Computed values

Calculations on Ga3Se2S [P3m1, No. 156] (-0.75% (0001) biaxial strain) with MS2 yield a calculated bandgap energy of 1.68 eV.
Calculations on Ca4WSnO8 [P4/mmm] (on the lattice of Sr4WSnO8) with DFT (r2SCAN) yield a DOS near EF (about ±0.4 eV) of 0.184 states/eV per atom.
Calculations on SnAgNi2 [Ama2, No. 40] (6 GPa) with hybrid DFT (HSE06) yield a calculated bandgap energy of 0.00 eV.
Calculations on Sb2SSe2 [Cc, No. 9] with DFT (r2SCAN) (remark: doubtful: it relaxed to a cell whose proportions differ from the given one's by over 8%) yield a formation energy of -0.20 eV per atom.
Calculations on InRuMn2 [F-43m, No. 216] with SOGGA yield a DOS near EF (about ±0.2 eV) of 0.780 states/eV per atom, a mean Fermi speed of 2.074 10⁵ m/s, a spin polarisation in the vicinity of the Fermi level of 81.92 % and a maximum local spin moment of 3.300 μ_B.
Calculations on AlGa4As3Sb2 [Imm2, No. 44] ((100) biaxial strain, ε∥ = +1.5%, ε⊥ = 0) with hybrid DFT (HSE06) yield a calculated bandgap energy of 0.74 eV.
With r2SCAN+rVV10, we obtain for alpha-GeSe [Pnma] a unit cell dimension a of 11.00 angstrom, a lattice parameter b of 3.805 angstrom, a cell parameter along the c axis of 4.534 angstrom, a density ρ of 5.306 g/cm^3, a nearest-neighbor distance averaged over all atoms of 2.557 angstrom and a distance from selenium to the closest atom in its first coordination shell of 2.557 angstrom. When it is measured, a = 10.833, b = 3.836, c = 4.395 Å (orthorhombic alpha-GeSe, single crystal, 250.7 K, Pnma setting, single-crystal XRD, on the paper's own axes) and the density is 5.6 g/cm³.
Calculations on Mn2Fe3Al [P4/mmm] with DFT-PBEsol yield a DOS near EF (about ±0.2 eV) of 1.092 states/eV per atom, a spin polarisation in the vicinity of the Fermi level of 74.55 % and a maximum local spin moment of 1.762 μ_B.
Calculations on SnZr2 [P63/mmc, No. 194] (in the Ti2Sn lattice) with SevenNet-0 (machine-learned potential) yield a C44 of 33.38 GPa, a VRH Poisson's ratio of 0.398, a longitudinal acoustic velocity (polycrystalline average) of 5.947 km/s, a transverse wave speed cT in a polycrystalline solid of 2.447 km/s and a Debye temperature derived from elastic moduli of 311.5 K.
Calculations on ZnPdCo2Sc4 [R-3m, No. 166] (without spin polarization) with DFT-PBEsol yield a volume of 16.1 Å³ per atom.
Calculations on Hg2Pb2S3Te [Pmmm, No. 47] with TM yield a formation energy of -0.27 eV per atom.
With DFT-PBEsol, we obtain for Ni6FeGe [P4/mmm, No. 123] a magnetic moment per atom of 0.67 μB per atom.
With hybrid DFT (HSE06), we obtain for Al5CuNi2 [Imm2, No. 44] a volume of 13.3 Å³ per atom.
With PET-OMat-S (machine-learned potential), we obtain for BiInCuAu3 [P3m1, No. 156] (remark: doubtful: it relaxed to a cell whose proportions differ from the given one's by over 8%) a C44 of 18.60 GPa, a VRH Poisson's ratio of 0.421, a longitudinal acoustic velocity (polycrystalline average) of 2.408 km/s, a transverse wave speed cT in a polycrystalline solid of 0.889 km/s and a Debye temperature derived from elastic moduli of 108.1 K.
Calculations on 2H-NbS2 (uniaxial strain ∥ [11-20]: +2%) with DFT (LDA) yield a DOS near EF (about ±0.2 eV) of 0.926 states/eV per atom.
Calculations on In4TeS3 [P21] with vdW-DF-C09 (remark: doubtful: it includes the strain energy of another functional's geometry) yield a relative energy E_rel (reference: Pm ordering) of 2.961 meV/atom.